DFT results

[r²SCAN] Rb2KScF6 [I4/m]: volume = 18.2 Å³/atom; vs experiment: volume = 18.27 Å³/atom (240 K, diffraction)
[SevenNet-0 (machine-learned potential)] YZrS2 [R-3m], at 12 GPa (remark: doubtful: it relaxed to a cell whose proportions differ from the given one's by over 8%): volume = 17.8 Å³/atom
[SevenNet-l3i5+D3(BJ) (machine-learned potential)] Pb2CdI6 [P3m1]: volume = 39.4 Å³/atom
[PBE] ordered Ge0.5Si0.5O2 [C2], at 3 GPa: volume = 14.5 Å³/atom
[PET-OMat-S (machine-learned potential)] ordered Al0.2Sc0.8N [R-3m], biaxial ε∥ = +1%, (0001) plane: volume = 11.1 Å³/atom
[GFN1-xTB (tight binding)] Ga2InP3 [P3m1], biaxial ε∥ = -2.25%, (0001) plane: volume = 22.7 Å³/atom
[RPBE] ordered ZrCoSb0.75As0.25 [P-43m]: volume = 18.8 Å³/atom
[rSCAN] Au2CuSn [C2/m], at 0.5 GPa: volume = 17.9 Å³/atom
[PET-OMat-S (machine-learned potential)] Mn4N [Pm-3m]: volume = 10.5 Å³/atom; vs experiment: volume = 11.57 Å³/atom (diffraction)
[r2SCAN+rVV10] 1T-TiS2, biaxial ε∥ = -1%, (0001) plane: volume = 18.9 Å³/atom; vs experiment: unstrained TiS2 (P-3m1): volume = 19.14 Å³/atom (diffraction)
[PBEsol] Al2PAs [P3m1], -1% uniaxial strain along [0001]: volume = 21.5 Å³/atom
[PET-OMat-S (machine-learned potential)] FePO4-II: volume = 11.2 Å³/atom; vs experiment: FePO4 (P3121): volume = 13.94 Å³/atom (diffraction)
[PBEsol] Be3La2P4 [P-6m2]: volume = 21.8 Å³/atom
[PBE] Co3ZnSi5 [P3m1], biaxial ε∥ = +3.6%, (0001) plane: volume = 13.7 Å³/atom
[LDA] BaBiO2Cl [Cmcm], +1% biaxial strain in the (001) plane: volume = 20.7 Å³/atom
[PBEsol] ZrTiO4 [Pmn21], -2% biaxial strain in the (001) plane: volume = 18.4 Å³/atom
[MEAM (force field)] PdNi [R-3m], biaxial ε∥ = +0.75%, (0001) plane: volume = 13.3 Å³/atom
[GFN1-xTB (tight binding)] ordered W0.75Mo0.25Se2 [P-6m2], -0.75% uniaxial strain parallel to [1-100]: volume = 18.9 Å³/atom
[optB88-vdW] KPbCl3 [Pm-3m]: volume = 36.5 Å³/atom
[MACE-MPA-0 (machine-learned potential)] TaSi [Cmmm]: volume = 15.5 Å³/atom
[r²SCAN] SrCuSb [F-43m]: volume = 25.9 Å³/atom
[MACE-MPA-0 (machine-learned potential)] Cd2BiTaO6 [R-3], biaxial ε∥ = -3%, (0001) plane: volume = 14.2 Å³/atom
[rev-vdW-DF2] ordered In0.5Ga0.5P0.75Sb0.25 [P3m1]: volume = 25.4 Å³/atom
[LDA] BaCaTi2O6 [P4/mmm]: volume = 11.7 Å³/atom
[PET-OMat-S+D3(BJ) (machine-learned potential)] willemite-II Si3N4, biaxial ε∥ = +2%, (001) plane: volume = 9.8 Å³/atom; vs experiment: unstrained Si3N4 (P63/m): volume = 10.40 Å³/atom (295 K, diffraction)
[PBEsol] HfZrW2Cr2 [Imm2], -0.8% uniaxial strain along [010]: volume = 16.2 Å³/atom
[Stillinger-Weber (force field)] Cd3SSe2 [Cm], -1% uniaxial strain parallel to [001]: volume = 26.6 Å³/atom
[r²SCAN] YTaO4 [P-4m2]: volume = 11.4 Å³/atom; vs experiment: YTaO4 (P2/c): volume = 12.21 Å³/atom (diffraction)
[PET-MAD-S 1.6 (machine-learned potential)] ordered In0.75Al0.25P0.5As0.5 [R3m], +1.5% uniaxial strain parallel to [1-100]: volume = 25.8 Å³/atom
[CHGNet 0.3.0 (machine-learned potential)] θ-TaN [P-6m2], biaxial ε∥ = -0.5%, (0001) plane: volume = 10.9 Å³/atom; vs experiment: unstrained TaN (P-6m2): volume = 10.78 Å³/atom (diffraction)
[PBE] Al6N5P [Cm]: volume = 12.1 Å³/atom
[GFN1-xTB (tight binding)] Ga6P5As [P3m1], biaxial ε∥ = +1%, (0001) plane: volume = 23.1 Å³/atom